CdV2(P2O7)2 in P-1 by r2SCAN+U => pressure derivative of the band gap -19.1 meV/GPa, calculated hydrostatic deformation potential of the gap (dE_g/dlnV) 1.42 eV, calculated dE_g^dir/d ln V 1.31 eV, logarithmic volume derivative of the magnetic moment 0.04, bulk modulus (K) 74.5 GPa
CsNaHgS2 (cesium sodium mercury sulfide) in Cmme by r2SCAN+rVV10 => pressure derivative of the band gap 79.1 meV/GPa, calculated hydrostatic deformation potential of the gap (dE_g/dlnV) -1.56 eV, calculated dE_g^dir/d ln V -1.78 eV, bulk modulus (K) 19.7 GPa
C8H8Cl2CuN4O8 in C2/c by r2SCAN+rVV10 => pressure derivative of the band gap -5.0 meV/GPa, calculated hydrostatic deformation potential of the gap (dE_g/dlnV) 0.12 eV, bulk modulus (K) 23.4 GPa
SrTeO4 in I41/a by r²SCAN => pressure derivative of the band gap 19.9 meV/GPa, calculated hydrostatic deformation potential of the gap (dE_g/dlnV) -1.46 eV, calculated dE_g^dir/d ln V -1.46 eV, bulk modulus (K) 73.3 GPa
CuGa2GeO6 in P1 by r²SCAN => pressure derivative of the band gap -29.8 meV/GPa, calculated hydrostatic deformation potential of the gap (dE_g/dlnV) 5.50 eV, calculated dE_g^dir/d ln V 5.35 eV, logarithmic volume derivative of the magnetic moment 0.14, bulk modulus (K) 184 GPa
C10H19N2O4P in P2_1 by r2SCAN+rVV10 => pressure derivative of the band gap -69.0 meV/GPa, calculated hydrostatic deformation potential of the gap (dE_g/dlnV) 0.74 eV, calculated dE_g^dir/d ln V 0.78 eV, bulk modulus (K) 10.7 GPa
K2Li(NH2)3 in P42/m by r²SCAN => pressure derivative of the band gap 121 meV/GPa, calculated hydrostatic deformation potential of the gap (dE_g/dlnV) -2.36 eV, calculated dE_g^dir/d ln V -2.63 eV, bulk modulus (K) 19.5 GPa
HgCo(SeCN)4 in I-4 by r²SCAN => pressure derivative of the band gap 8.2 meV/GPa, calculated hydrostatic deformation potential of the gap (dE_g/dlnV) -0.07 eV, calculated dE_g^dir/d ln V 0.26 eV, logarithmic volume derivative of the magnetic moment 0.00, bulk modulus (K) 8.2 GPa
C20H17ClN2O4 in P1 by r2SCAN+rVV10 => pressure derivative of the band gap -34.2 meV/GPa, calculated hydrostatic deformation potential of the gap (dE_g/dlnV) 0.46 eV, bulk modulus (K) 13.6 GPa
Cu2SiSeS2 in Imm2 by r²SCAN => pressure derivative of the band gap 18.6 meV/GPa, calculated hydrostatic deformation potential of the gap (dE_g/dlnV) -1.52 eV, calculated dE_g^dir/d ln V -1.43 eV, bulk modulus (K) 81.9 GPa
Sr3La4O9 in R3 by r²SCAN => pressure derivative of the band gap 21.5 meV/GPa, calculated hydrostatic deformation potential of the gap (dE_g/dlnV) -2.08 eV, calculated dE_g^dir/d ln V -2.08 eV, bulk modulus (K) 97.0 GPa
V3AsO9 in Cc by r²SCAN => pressure derivative of the band gap -218 meV/GPa, calculated hydrostatic deformation potential of the gap (dE_g/dlnV) 1.83 eV, calculated dE_g^dir/d ln V 1.75 eV, bulk modulus (K) 8.4 GPa
C12H21NO4 in P1 by r2SCAN+rVV10 => pressure derivative of the band gap -41.0 meV/GPa, calculated hydrostatic deformation potential of the gap (dE_g/dlnV) 0.38 eV, calculated dE_g^dir/d ln V 0.16 eV, bulk modulus (K) 9.4 GPa
scheelite-type NaLaMo2O8 in I-4 by r²SCAN => pressure derivative of the band gap -1.9 meV/GPa, calculated hydrostatic deformation potential of the gap (dE_g/dlnV) 0.14 eV, calculated dE_g^dir/d ln V 0.26 eV, bulk modulus (K) 71.0 GPa
C4H10CoKN2O7 in P2/c by r2SCAN+U+rVV10 => pressure derivative of the band gap -11.3 meV/GPa, calculated hydrostatic deformation potential of the gap (dE_g/dlnV) 0.25 eV, calculated dE_g^dir/d ln V 0.25 eV, bulk modulus (K) 22.3 GPa
CaNiO3 in P63/mmc by r2SCAN+U => pressure derivative of the band gap -2.0 meV/GPa, calculated hydrostatic deformation potential of the gap (dE_g/dlnV) 0.23 eV, calculated dE_g^dir/d ln V 0.34 eV, bulk modulus (K) 115 GPa
K4B10O15(OH)4 in C2/c by r²SCAN => pressure derivative of the band gap 154 meV/GPa, calculated hydrostatic deformation potential of the gap (dE_g/dlnV) -5.33 eV, calculated dE_g^dir/d ln V -5.52 eV, bulk modulus (K) 34.6 GPa
KIrF6 in R-3 by r²SCAN => pressure derivative of the band gap -12.6 meV/GPa, calculated hydrostatic deformation potential of the gap (dE_g/dlnV) 0.25 eV, calculated dE_g^dir/d ln V 0.23 eV, logarithmic volume derivative of the magnetic moment 0.03, bulk modulus (K) 20.0 GPa
FrPaCl6 (francium protactinium chloride) in R-3m by r2SCAN+rVV10 => pressure derivative of the band gap -30.1 meV/GPa, calculated hydrostatic deformation potential of the gap (dE_g/dlnV) 0.38 eV, calculated dE_g^dir/d ln V 0.38 eV, bulk modulus (K) 12.7 GPa
alpha-ZrNI in Pmmn by r2SCAN+rVV10 => pressure derivative of the band gap -9.1 meV/GPa, calculated hydrostatic deformation potential of the gap (dE_g/dlnV) 0.27 eV, calculated dE_g^dir/d ln V 0.27 eV, bulk modulus (K) 30.3 GPa
Sr2SnO4 in P42/ncm by r²SCAN => pressure derivative of the band gap 70.8 meV/GPa, calculated hydrostatic deformation potential of the gap (dE_g/dlnV) -8.66 eV, calculated dE_g^dir/d ln V -8.66 eV, bulk modulus (K) 122 GPa [expt.: Sr2SnO4 (I4/mmm): bulk modulus 122 GPa (powder, synchrotron XRD in a diamond anvil cell)]
Co3MnO8 (cobalt manganese oxide) in P6_3mc by r2SCAN+U => pressure derivative of the band gap -9.4 meV/GPa, calculated hydrostatic deformation potential of the gap (dE_g/dlnV) 1.49 eV, logarithmic volume derivative of the magnetic moment 0.97, bulk modulus (K) 158 GPa
Mn2IrS6 in P-1 by r2SCAN+rVV10 => pressure derivative of the band gap -0.5 meV/GPa, calculated hydrostatic deformation potential of the gap (dE_g/dlnV) 0.02 eV, calculated dE_g^dir/d ln V 0.02 eV, logarithmic volume derivative of the magnetic moment 0.24, bulk modulus (K) 31.9 GPa
LaF3 (lanthanum fluoride) in P6_3cm by r²SCAN => pressure derivative of the band gap 43.5 meV/GPa, calculated hydrostatic deformation potential of the gap (dE_g/dlnV) -4.85 eV, calculated dE_g^dir/d ln V -4.85 eV, bulk modulus (K) 112 GPa [expt.: LaF3 (phase not stated): bulk modulus 160.5 GPa (high-pressure phase)]